r2SCAN meta-GGA predicts that beta-NiMn has a volume per atom of 12.5 Å³ per atom. Experiment gives it a volume of 13.23 Å³/atom (diffraction).